First-principles data

ZrTiCo2As2 (P-4m2) was studied in LDA, where its energy of formation equals -0.93 eV per atom.
Within GFN1-xTB (tight binding), SiGe (Pmm2) (+0.8% biaxial strain in the (001) plane) is found to have a volume of 23.3 Å³ per atom.
BaZrO2Cl2 (P4mm) was studied in HSE06@PBE, where its calculated smallest direct gap equals 3.754 eV.
lanarkite-type Pb2MoO5 was studied in LDA, where its calculated band gap equals 2.30 eV. In the lab, it shows a band gap of 4.25 eV (single crystal, optical absorption edge).
Within GFN1-xTB (tight binding), body-centered cubic Pd is found to have an energy relative to the hcp structure of 8.81 meV/atom.
Within PBE, Ni9GaAl2 (P4/mmm) (remark: doubtful: it includes the strain energy of another functional's geometry) is found to have an energy of formation of -0.34 eV per atom.
Within vdW-DF-cx, Ni2GeSi (P21) is found to have a density of states within about 0.2 eV of the Fermi level of 0.357 states/eV per atom.
InGa4N5 (R3m) ((0001) plane strained biaxially by +1.5%) was studied in LDA, where its lattice constant a equals 3.265 Å, its lattice constant c equals 39.41 Å, its density equals 6.349 g/cm³, its mean distance to the nearest neighbour equals 1.945 Å, its shortest distance from In to its first shell of neighbours equals 2.072 Å and its longest distance from In to its first shell of neighbours equals 2.153 Å.
Within BKS (force field), SiO2 (C2221) (uniaxial strain ∥ [001]: +3%) is found to have a volume of 15.4 Å³ per atom. As measured, unstrained SiO2 (C2221) has a volume of 15.08 Å³/atom (diffraction).
MoTe2 (P21/m) (-0.8% biaxial strain in the (001) plane) was studied in PBE+D3(BJ), where its longest distance from Te to its first shell of neighbours equals 2.793 Å and its strain normal to the (001) plane equals 0.894 %.
Cs2TeI6 (Fm-3m) (-1% uniaxial strain along [111]) was studied in LDA, where its volume equals 40.4 Å³ per atom.
Pt3Au (Pm-3m) was studied in PET-OMAD-S (machine-learned potential), where its lowest optical phonon at the zone centre (negative if imaginary) equals 115.3 cm⁻¹.